DFT results

DFT-PBE run on orthorhombic ordered Zr0.5Ti0.5Si2 (space group F222, no. 22), -1.6% (010) biaxial strain finished: volume = 15 Å³/atom
DFT-PBEsol run on CdP4 (space group P21/c), +1.5% uniaxial strain along [001] finished: energy relative to the unstrained cell = 1.315 meV/atom, uniaxial stress, positive in tension = 1.445 GPa
HSE06@PBE run on monoclinic ordered Zn0.5Cd0.5S0.5Se0.5 (space group Pm, no. 6), +1% [010] uniaxial strain finished: calculated band gap = 1.9 eV [experiment: Zn0.5Cd0.5S0.5Se0.5 (wurtzite, P63mc): band gap = 2.43 eV (film, 300 K, optical transmission)]
DFT-PBEsol run on tetragonal PdSe (space group P42/m, no. 84) finished: density of states within about 0.4 eV of the Fermi level = 0.215 states/eV per atom, shear modulus (Hill average) = 21.49 GPa, Young's modulus (Hill average) = 60.58 GPa, elastic constant C11 = 144.6 GPa, elastic constant C12 = 92.50 GPa, elastic constant C13 = 90.63 GPa
rSCAN run on rhombohedral LaSbFe2O6 (space group R3, no. 146) (remark: doubtful: it includes the strain energy of another functional's geometry) finished: formation energy = -2.0 eV/atom
DFT-r2SCAN run on orthorhombic YScAlN3 (space group Imm2, no. 44), +3.6% [001] uniaxial strain finished: volume = 12 Å³/atom
DFT-PBE run on trigonal Li2SnF6 (space group P-31m, no. 162), +0.5% [11-20] uniaxial strain finished: mean transverse strain = -0.120 %
PW91 run on trigonal Cd2AsCl (space group P3m1, no. 156), -1% [0001] uniaxial strain (remark: without LO-TO splitting) finished: highest zone-center phonon = 203 cm-1
DFT-PBEsol run on monoclinic ordered Ta0.5Nb0.5C (space group Cm, no. 8) finished: lattice constant a = 16.33 Å, lattice constant b = 3.144 Å, lattice constant c = 5.442 Å, density = 11.26 g/cm³, mean distance to the nearest neighbour = 2.214 Å, β of the conventional cell = 109.5 °
GW (G0W0@PBE) run on cubic Sr2HfSnO6 (space group Fm-3m, no. 225), pressure: 6 GPa finished: calculated band gap = 5.7 eV
MACE-MPA-0 (machine-learned potential) run on BiSbSe2Te, 2D sheet, in-plane εxx = εyy = +2% (remark: without LO-TO splitting) finished: highest zone-center phonon = 189 cm-1
DFT-PBEsol run on A-type Lu2O3 (space group P-3m1) finished: volume = 13 Å³/atom [experiment: Lu2O3 (I213): volume = 14.02 Å³/atom (diffraction)]
EAM (force field) run on monoclinic Fe2Co2Pd3Ni (space group P2/m, no. 10), +1.6% (001) biaxial strain finished: energy relative to the unstrained cell = 5.823 meV/atom, mean in-plane stress, positive in tension = 4.407 GPa
DFT-PBE run on orthorhombic Ba3ZrTi2O9 (space group Pmm2, no. 25) finished: electron effective mass = 0.70 m_e
DFT-r2SCAN run on monoclinic ordered Sn2Si0.5Ge0.5As4 (space group Pm, no. 6) finished: calculated band gap = 0.0 eV
PET-OMAD-S (machine-learned potential) run on hexagonal Sc2In (space group P63/mmc, no. 194), -1.2% (10-10) biaxial strain finished: energy relative to the unstrained cell = 2.321 meV/atom, mean in-plane stress, positive in tension = -1.442 GPa